[SevenNet-0 (machine-learned potential)] monoclinic SnO2 [P21, no. 4]: volume = 22.2 Å³/atom [measured: SnO2 (P42/mnm): volume = 11.91 Å³/atom (diffraction)]
[PBEsol] tetragonal La4Pd2Zn2BC [I4/mmm, no. 139], ε_[100] = +2.4%, uniaxial: volume = 22.5 Å³/atom
[PET-OMAD-S (machine-learned potential)] tetragonal Mg4GeSe5 [I4/m, no. 87]: volume = 20.5 Å³/atom
[LDA] orthorhombic Al4HfTiO10 [Amm2, no. 38]: volume = 10.3 Å³/atom